DFT results

An atomically thin sheet of cobalt(II) bromide (in the unit cell of CoCl2) was studied in HSE06 (remark: doubtful: this k-mesh is coarse for a metal), where its electron affinity equals 3.90 eV. Within PBEsol, a sheet of VCrI6 is found to have a theoretical band gap of 0.00 eV. tetragonal SnTaPb2O6 in P4/mmm was studied in SevenNet-l3i5 (machine-learned potential), where its shear modulus (Hill average) equals 57.31 GPa, its Young's modulus (Hill average) equals 143.6 GPa, its elastic constant C11 equals 146.6 GPa, its elastic constant C12 equals 58.76 GPa, its elastic constant C13 equals 57.92 GPa and its elastic constant C33 equals 252.6 GPa. lithium niobite (LiNbO2) (biaxially strained by +0.5% in the (0001) plane) was studied in PBE, where its lattice constant a equals 2.934 Å, its lattice constant c equals 10.50 Å, its density equals 5.593 g/cm³, its mean distance to the nearest neighbour equals 2.140 Å, its shortest distance from Li to its first shell of neighbours equals 2.136 Å and its longest distance from Li to its first shell of neighbours equals 2.136 Å. Experiment gives unstrained LiNbO2 (P63/mmc) a = 2.9, c = 10.46 Å (experimental value quoted from earlier work). CoSb3 in Im-3 was studied in HSE06, where its theoretical band gap equals 0.74 eV. Experiment gives CoSb3 (Im-3) a band gap of 0.2 eV (skutterudite, approximate). Within PBE, tetragonal AlV2O4 in I4_1/amd (biaxially strained by -1.5% in the (001) plane) (remark: doubtful) is found to have a density of states within about 0.4 eV of the Fermi level of 0.346 states/eV per atom. Within PBEsol, rhombohedral ordered InSb0.8As0.2 in R3m (+1.5% axial strain in the [0001] direction) is found to have a mean transverse strain of -0.348 %. orthorhombic ZrGe3O8 in C222 was studied in PBEsol, where its density equals 5.276 g/cm³, its mean distance to the nearest neighbour equals 1.915 Å, its lattice constant a equals 5.355 Å, its lattice constant b equals 9.565 Å, its lattice constant c equals 5.372 Å and its mean distance from the Ge site to its 6 nearest neighbours equals 1.919 Å. monoclinic ordered Ga0.25Al0.75N in Pm (biaxially strained by +2% in the (010) plane) was studied in LDA, where its mean electron mass equals 0.28 electron masses. Within PBEsol, monoclinic Sn2PbBaS4 in C2/m is found to have a shortest distance from Pb to its first shell of neighbours of 2.950 Å and a longest distance from Pb to its first shell of neighbours of 2.977 Å. Within PBE, cubic SnC7 in P-43m is found to have an elastic constant C44 of 207.3 GPa, a Poisson's ratio (Hill average) of 0.204, a Vickers hardness (empirical estimate) of 29.48 GPa, a longitudinal speed of sound in a polycrystal of 10.08 km/s, a transverse speed of sound in a polycrystal of 6.147 km/s and an elastic Debye temperature of 1004 K. Within LDA, Sn2S2SeTe in P3m1 (+1.5% biaxial strain in the (0001) plane) is found to have a density of states within about 0.2 eV of the Fermi level of 0.234 states/eV per atom, an energy relative to the unstrained cell of 3.708 meV/atom and a mean in-plane stress, positive in tension of 1.671 GPa. Within PBE, orthorhombic Sr2OCl2 in Cmmm (at a pressure of 6 GPa) is found to have a mean electron mass of 0.62 electron masses. Within GFN1-xTB (tight binding), WMo3Se8 in Pmm2 (+2.25% uniaxial strain along [100]) (remark: doubtful: it relaxed to a cell whose proportions differ from the given one's by over 8%) is found to have an energy relative to the unstrained cell of 3.882 meV/atom and a uniaxial stress, positive in tension of 2.753 GPa. trigonal TaWSe2Te2 in P3m1 was studied in r2SCAN, where its theoretical band gap equals 0.00 eV. Within PBE, Ti4Fe2O in C2/m (+1.5% biaxial strain in the (001) plane) (remark: doubtful) is found to have a density of states within about 0.2 eV of the Fermi level of 0.960 states/eV per atom, an energy relative to the unstrained cell of 4.194 meV/atom and a mean in-plane stress, positive in tension of 3.277 GPa. Within PBEsol, monoclinic Ga6AsSb5 in Cm is found to have a volume of 27.6 Å³ per atom. Within optB88-vdW, ReSSe in R3m is found to have a bulk modulus of 40 GPa. Within PBE+SOC, tetragonal SrRbBr2I in P4/mmm (remark: without LO-TO splitting) is found to have a top optical phonon of 164 cm⁻¹. WMoRu6 in P-6m2 (+1% biaxial strain in the (0001) plane) was studied in r²SCAN+SOC, where its density of states within about 0.2 eV of the Fermi level equals 0.983 states/eV per atom. An atomically thin sheet of SbNbC2 (in the unit cell of SbVC2) was studied in PBEsol, where its mean distance to the nearest neighbour equals 2.058 Å, its height between the outermost atoms equals 3.781 Å and its mean distance from the Nb site to its 4 nearest neighbours equals 2.012 Å. Within rev-vdW-DF2, rhombohedral ScSb3Se3Te3 in R3m is found to have an energy of formation of -0.51 eV per atom. Within PBE+U, Sr2GdIrO6 in R-3 is found to have a volume of 14.4 Å³ per atom. rhombohedral NiFe4 in R-3m was studied in PBE (remark: doubtful), where its energy of formation equals 0.09 eV per atom. trigonal SnSi2Ge3 in P3m1 (biaxially strained by -1.6% in the (11-20) plane) was studied in GFN1-xTB (tight binding), where its volume equals 24.2 Å³ per atom. Within EDIP (force field), 4H-silicon carbide (biaxially strained by +0.8% in the (11-20) plane) is found to have an energy relative to the unstrained cell of 2.032 meV/atom and a mean in-plane stress, positive in tension of 3.878 GPa. Within GFN1-xTB (tight binding), 1T-niobium diselenide (under biaxial strain of -1.5% in the (0001) plane, other dimensions fixed) is found to have a lowest optical phonon at the zone centre (negative if imaginary) of 113.4 cm⁻¹. Within PBEsol, monoclinic Ga4TeSe2S in Cm is found to have a mean electron mass of 0.18 electron masses. Si2N2O in Cmc21 (+3% biaxial strain in the (001) plane) was studied in HSE06@PBE, where its theoretical band gap equals 6.07 eV. Within r2SCAN, tetragonal NbPbSr2O6 in P4/mmm is found to have a volume of 14.8 Å³ per atom. Within r2SCAN, LaN in P63mc (on the lattice of AcN) is found to have an elastic constant C33 of 63.58 GPa, an elastic constant C44 of 38.69 GPa, a Poisson's ratio (Hill average) of 0.303, a longitudinal speed of sound in a polycrystal of 4.121 km/s, a transverse speed of sound in a polycrystal of 2.189 km/s and an elastic Debye temperature of 249.2 K. Experiment gives unstrained LaN (Fm-3m) a Debye temperature of 300 K (calorimetric). monoclinic Co2Ir in C2/c (under biaxial strain of -2.25% in the (001) plane, other dimensions fixed) was studied in PBE, where its spin polarisation near the Fermi level equals 7.15 %, its largest spin moment on one atom equals 1.378 μB and its mean in-plane stress, positive in tension equals -13.55 GPa.